## LiNb2S4 (P-3m1)
DFT-r2SCAN results
elongation of the equilibrium shape: 1
flatness of the equilibrium shape: 18.404
share of the equilibrium shape on its main form of face: 89 %

## B2 Co5 Mn1 Ti2 (P4/mbm)
DFT-r2SCAN results
bulk modulus: 211 GPa

## Cs16 F15 I1 (Fm-3m)
HSEsol results
magnetic moment: 0.00 μB/atom

## Mo3C2 (R-3c), interstitial B
DFT-r2SCAN results
binding energy of one added B atom: -0.33 eV
volume that one added B atom takes up: 4.7 Å³
change of the cell's net moment with one B atom added: 0.00 μB

## Fe4 Si2 Tm1 (Pnnm), treated as non-magnetic
DFT-r2SCAN results
formation energy: -0.13 eV/atom

## Ho12Si5S28 (P1)
a calculation of effective masses (r2SCAN on HSE06's structure, without spin-orbit coupling) results
distance from the electrons' edge to the other spin's: 0.00 eV
electrons' distance to the next band at their edge: 0.47 eV
holes' least distance to the next band, among the states near their edge: 0.03 eV
hole mass in the lightest direction: 1.35 mₑ
hole mass in the heaviest direction: 41.99 mₑ
distance from the holes' edge to the other spin's: 0.00 eV

## HfVIr (Imma), (110) surface
DFT-r2SCAN results
surface energy: 2.82 J/m2

## (001) Li1 Sb1 Sc1 surface (P4/nmm), slab: large
RPBE results
adsorption energy of O by RPBE: -2.095 eV

## Al2 O6 Sr3 (R-3)
DFT-HSE06 results
volume: 15.3 Å³/atom

## O1 Sc6 (P-31m)
r2SCAN+rVV10 results
largest atomic moment: 0.18 μB
magnetisation: 0.00 T
size of the spin polarisation at Fermi level: 0.00 %
lead of parallel spins over the best other order: -5 meV per magnetic atom

## Ca35 N12 Te18 W1 (P1)
r2SCANh results
volume: 24.9 Å³/atom

## Cu17 Sc2 (R-3m)
DFT-r2SCAN results
energy of the cheapest swap of two unlike atoms: 1.08 eV

## AlB2-type ScB₂ (P6/mmm)
DFT-r2SCAN results
bulk modulus: 196 GPa
lab value: bulk modulus 196 GPa (powder, high-pressure X-ray diffraction)

## Al8 Cu4 Hf1 (I4/mmm)
DFT-r2SCAN results
shear modulus: 68 GPa
Young's modulus: 172 GPa

## Pd7Se2 (P21/c), (10-4) surface
DFT-r2SCAN results
work function: 5.00 eV

## (0001) Ba2 Pt1 Zn1 surface (P6₃/mmc)
r2SCAN+rVV10 results
work function: 2.53 eV

## YPtP (P-6m2)
DFT-r2SCAN results
shear modulus: 54 GPa
Young's modulus: 142 GPa

## Ag1 Ga1 Mg1 Te3 (I-42d)
DFT-r2SCAN results
density: 5.11 g/cm³
energy above competing phases: 14 meV/atom
cohesive energy: 2.93 eV/atom

## Al1 Ca1 La1 O4 (I4mm)
DFT-r2SCAN results
bulk modulus: 169 GPa

## (0001) Hf6 In1 N1 surface (R-3)
DFT-r2SCAN results
surface energy: 1.76 J/m2

## Ti4NbIn3 (I4/mmm), (100) surface
DFT-r2SCAN results
work function: 4.53 eV

## Ba2 O7 Ta2 (Cmcm)
an optimally tuned hybrid (PBE-based) results
tuned share of exact exchange at short range: 24.9 %
spread of the Wannier function that it's tuned on: 1.43 Å²

## Ag1 Ho1 S1 Se1 (P3m1)
DFT-HSE06 results
remark: 4f levels left out
calculated band gap: 2.79 eV

## Cr1 Li1 N4 Ti2 (Imma)
DFT-PBEsol results
bulk modulus: 232 GPa